DFT-PBE predicts that ZnTe (uniaxial [001] strain of -0.8%) (remark: doubtful) has a static dielectric constant ε0 of 12.0. In experiments on unstrained ZnTe (F-43m), the static permittivity is 10.1.
DFT-PBEsol predicts that GaP (in the AlP lattice) has a static dielectric constant ε0 of 12.9. In the lab, unstrained GaP (cubic, F-43m) shows a static permittivity of 11.
DFT-PBE predicts that cubic LiZnP (F-43m) has a static dielectric constant ε0 of 16.1. Experiment gives it a static permittivity of 9.6 (zincblende).
DFT-PBE predicts that wurtzite CdS (remark: doubtful) has a static dielectric constant ε0 of 10.1. Measurements on CdS (P63mc) find a static permittivity of 9.02 (single crystal, 300 K, component for shear acoustic mode).
DFT-PBEsol gives orthorhombic Hf3ZrO8 (Amm2) (uniaxial [001] strain of +2%) a static dielectric constant ε0 of 78.7.
DFT-PBEsol predicts that Li3N (P6/mmm) (-1% biaxial strain in the (0001) plane) has a static dielectric constant ε0 of 10.8. Experiment gives unstrained Li3N (P6/mmm) a static permittivity of 6 (along c, infrared reflectivity).
DFT-PBEsol predicts that tetragonal Ba2ZrSnO6 (P4/mmm) (biaxially strained by +2.4% in the (001) plane, cell otherwise fixed) has a static dielectric constant ε0 of 52.2.
DFT-PBEsol gives trigonal LaLuO3 (P3m1) a static dielectric constant ε0 of 21.2. Experiment gives LaLuO3 (perovskite, Pnma) a static permittivity of 22 (single crystal).
DFT-r2SCAN gives MgO a static dielectric constant ε0 of 9.7. As measured, MgO (Fm-3m) has a static permittivity of 9.65 (298 K, dielectric measurement).
DFT-PBEsol predicts that SrCa3F8 (Pm-3m) has a static dielectric constant ε0 of 7.9.
DFT (LDA) gives cubic K2TaNbO6 (Fm-3m) (external pressure of 2.5 GPa) (remark: doubtful) a static dielectric constant ε0 of 723.3. Experimentally, KTa0.50Nb0.50O3 (alloy) has a static permittivity of 290 (at 12.5 GHz, 350 nm film on R-plane sapphire, resonant cavity).
PBE+D3(BJ) gives monoclinic Mg2ZnCl6 (C2/m) (biaxial ε∥ = -2%, (001) plane) a static dielectric constant ε0 of 6.2.
DFT-PBEsol predicts that rock-salt SrTe has a static dielectric constant ε0 of 11.5.
DFT-PBEsol predicts that trigonal ScGaN2 (P3m1) has a static dielectric constant ε0 of 12.4.
DFT-PBE gives ScP (F-43m) a static dielectric constant ε0 of 12.8.
DFT-PBEsol predicts that Cs2O6IBr (Cm) (-3% biaxial strain in the (001) plane, other dimensions held) has a static dielectric constant ε0 of 6.6.
DFT-PBEsol gives cubic CdZnSc4O8 (F-43m) a static dielectric constant ε0 of 16.7.
DFT-r2SCAN predicts that zircon-type ZrSiO4 (uniaxial [110] strain of -4.5%) has a static dielectric constant ε0 of 12.3. As measured, unstrained ZrSiO4 (zircon, I41/amd) has a static permittivity of 12 (ceramic, approximate value).
DFT-PBEsol gives cubic BP (F-43m) (in the BAs lattice) a static dielectric constant ε0 of 9.5. In the lab, unstrained BP (zincblende, F-43m) shows a static permittivity of 11 (300 K).
DFT-PBEsol gives monoclinic InGaAl2N4 (Pm) (uniaxial [100] strain of +1.5%) a static dielectric constant ε0 of 10.2.
DFT-PBE predicts that tetragonal BaLaGaO4 (I4mm) (uniaxial [001] strain of -1.5%) has a static dielectric constant ε0 of 71.4.
DFT-PBEsol predicts that Ga2AlAs3 (P3m1) (remark: doubtful) has a static dielectric constant ε0 of 15.3.
DFT-PBE gives HfZrO4 (Cmmm) (+2.25% shear strain between [100] and [010]) a static dielectric constant ε0 of 33.9. Experiment gives Hf0.5Zr0.5O2 (ferroelectric orthorhombic, Pca21) a static permittivity of 40 (film, 10 nm, C-V measurement).
DFT-PBEsol predicts that wurtzite ZnSe (P63mc) (remark: doubtful) has a static dielectric constant ε0 of 10.0. Experimentally, ZnSe (zincblende, F-43m) has a static permittivity of 9.2.